Benchmark for Ba2Cd2As3 (C2/m)

Volume: calculated: r²SCAN+rVV10 28.64 Å³/atom; HSEsol 28.05 Å³/atom | experiment: 28.50 Å³/atom (170 K, diffraction)